Simulation summary

compound, space group, case, theory, remark, result, expt.
AsP2, P21/m, -, MACE-MPA-0 (machine-learned potential), doubtful: it includes the strain energy of another functional's geometry, energy of formation 0.2 eV per atom, -
Cd2ZnCl6, "P-3m1, No. 164", -, r2SCAN+D3(BJ), -, energy of formation -1.4 eV per atom, -
BaSrTi2O6, Amm2, -, GW (G0W0@PBE), -, computed smallest direct gap 3.815 eV, "BaSrTi2O6 (alloy, Pm-3m): smallest direct gap 3.96 eV (film, optical transmittance)"
BiSb3Te6, -, 2D sheet, DFT-LDA, -, energy of formation -0.1 eV per atom, -
GeSSe, -, 2D sheet, hybrid DFT (HSE06), doubtful, ionization potential 6.5 eV, -
InAlAsSb, "Pmm2, No. 25", biaxially strained by -3% in the (100) plane, PET-OMAD-S (machine-learned potential), -, "energy relative to the unstrained cell 14.84 meV/atom; mean in-plane stress, positive in tension -2.791 GPa", -
Cr3Nb5VO21, Cm, -, PBE+U, -, volume 14 Å³ per atom, -
Sr2FeOsO6, "Fm-3m, No. 225", biaxially strained by +3% in the (111) plane, DFT (PBE), doubtful, strain normal to the (111) plane -2.133 %, -
InGaAl2O6, "R3, No. 146", biaxially strained by -2.4% in the (10-10) plane, DFT (PBEsol), doubtful, hole mass (harmonic mean over directions) 1.691 m_e, -
BaAg2S2, "P-3m1, No. 164", -, MACE-MPA-0 (machine-learned potential), -, energy of formation -0.9 eV per atom, -
hafnium titanate, "I-4m2, No. 119", biaxially strained by +2.4% in the (001) plane, PET-MAD-S 1.6 (machine-learned potential), -, volume 13 Å³ per atom, -
hcp nickel, "P63/mmc, No. 194", -0.8% [1-100] uniaxial strain, MACE-MPA-0 (machine-learned potential), -, "energy relative to the unstrained cell 0.517 meV/atom; uniaxial stress, positive in tension -1.901 GPa", -
WMoS4, "Pm, No. 6", biaxially strained by -0.5% in the (001) plane, PBE+D3(BJ), -, lattice constant a 5.438 Å; lattice constant b 3.140 Å; lattice constant c 6.293 Å; density 6.585 g/cm³; mean distance to the nearest neighbour 2.398 Å; shortest distance from S to its first shell of neighbours 2.396 Å, -
Hf2TiMoSi4, Pmmm, at 4 GPa, DFT-LDA, -, density of states within about 0.2 eV of the Fermi level 0.629 states/eV per atom, -
Mg3Al, P63/mmc, -, PET-OMAD-S (machine-learned potential), -, energy of formation 0.0 eV per atom, -
monoclinic Nb6C5, "C2/m, No. 12", biaxially strained by +4.5% in the (010) plane, PET-OMat-S (machine-learned potential), -, "energy relative to the unstrained cell 65.64 meV/atom; mean in-plane stress, positive in tension 17.57 GPa", -